Calculated properties

HSE06 run on Mo2 Ni1 Ru3 (P-6m2, No. 187), +6.75% shear strain between [11-20] and [1-100] finished: theoretical bandgap energy = 0.00 eV
r2SCAN run on As4 Mg2 Pb1 Sn3 (Pm, No. 6) finished: formation enthalpy = -0.27 eV/atom
PBEsol run on C1 Ca2 La4 N1 Sn2 (I4/mmm, No. 139) finished: mean atomic volume = 25.6 Å3/atom
HSE06 run on As3 Ba4 I3 Ra2 (P-1, No. 2) finished: density = 5.108 g/cm³, average distance from each atom to its closest neighbor = 3.388 Å, unit-cell edge length a = 8.459 Å, length of lattice vector b = 8.459 Å, length of lattice vector c = 8.886 Å, mean separation ⟨d⟩ between radium and its 3 closest neighbors = 3.346 Å
rev-vdW-DF2 run on Hf2SnS2Se4 (P3m1), -2% uniaxial strain along [11-20] finished: theoretical bandgap energy = 0.15 eV
MS-PBEl run on Cd5 S3 Se1 Te1 (R3m, No. 160) (remark: doubtful: the gap is so narrow that the bands may be inverted) finished: electron effective mass m* = 0.09 m0
MACE-MPA-0 (machine-learned potential) run on Al2 In4 P3 Sb3 (P3m1, No. 156), +0.8% uniaxial strain along [11-20] finished: mean atomic volume = 29.2 Å3/atom
DD-RSH-CAM run on Cd1 Ge2 O6 Sn1 (R3, No. 146) finished: theoretical bandgap energy = 3.25 eV
r2SCAN run on Ga2ScAsS3 (Cm) finished: mean atomic volume = 24.6 Å3/atom
rVV10 run on Bi1 Sb1 Se1 Te2 (P2/m, No. 10) finished: modulus of rigidity (Hill average) = 19.83 GPa, E_VRH = 49.96 GPa, highest zone-center phonon frequency of the computed cell = 156.7 cm-1, formation energy referenced to the R-3m phases of Sb2SeTe2 and Bi2SeTe2 = 1.525 meV per atom, Voigt-Reuss-Hill Poisson ratio ν_VRH = 0.260
PET-OMat-S (machine-learned potential) run on Al1 Co2 Fe2 (R-3m, No. 166) (remark: without LO-TO splitting) finished: top zone-centre optical mode = 343 cm-1
r2SCAN run on Ba1 Mg2 N2 (P-3m1, No. 164), at 3 GPa finished: mean atomic volume = 15.2 Å3/atom
HSE06+D3(BJ) run on ZrTe2 (R-3m) finished: electronic DOS in a window of about ±0.2 eV centered on the Fermi energy = 0.239 states/eV per atom
PBEsol run on Mn1 Pt2 (Immm, No. 71), on the lattice of VPt2 finished: theoretical bandgap energy = 0.00 eV
WC run on Na2LiAlI4 (I4/mmm) finished: Debye temperature (elastic) = 165.1 K
PET-OMAD-S (machine-learned potential) run on W3Mo (Immm) finished: mean atomic volume = 15.6 Å3/atom
MACE-MPA-0 (machine-learned potential) run on Ga1 O1 Sc2 Zr1 (P4/mmm, No. 123) finished: modulus of rigidity (Hill average) = 60.37 GPa, E_VRH = 153.3 GPa, elastic stiffness coefficient c11 = 189.9 GPa, elastic stiffness coefficient c12 = 76.06 GPa, elastic stiffness coefficient c13 = 67.93 GPa, elastic stiffness coefficient c33 = 194.6 GPa
vdW-DF-cx run on Ni4 Pd1 Pt1 (F-43m, No. 216) finished: electronic DOS in a window of about ±0.2 eV centered on the Fermi energy = 1.737 states/eV per atom, near-EF spin polarization = -70.83 %, maximum site-projected spin moment = 0.654 μB
r2SCAN+D3(BJ)-ATM+SOC run on 3R-LaCuO2, -2.4% biaxial strain in the (0001) plane finished: mean atomic volume = 17.4 Å3/atom; vs experiment: unstrained LaCuO2 (R-3m): volume 18.10 Å³/atom (diffraction)
HSE06 run on Cs3Bi2Br9 perovskite, -1.5% biaxial strain in the (0001) plane finished: theoretical bandgap energy = 3.35 eV; vs experiment: unstrained Cs3Bi2Br9 (layered vacancy-ordered perovskite, P-3m1): optical gap 2.46 eV (powder, UV-vis reflectance)
rMS-RPBEl run on In4P3Sb (P3m1) finished: mean atomic volume = 28.5 Å3/atom
r2SCAN run on Ba2Y2Ag2SeS5 (Cm) finished: formation enthalpy = -1.89 eV/atom
HSE06 run on A-type Gd2O3, -3.6% biaxial strain in the (10-10) plane, other dimensions held (remark: without LO-TO splitting) finished: top zone-centre optical mode = 525 cm-1; vs experiment: unstrained Gd2O3 (Ia-3): highest zone-centre phonon 569 cm⁻¹ (powder, Raman)
GLLB-SC run on Sc1 Se3 Y1 (P21/m, No. 11) finished: electron effective mass m* = 0.92 m0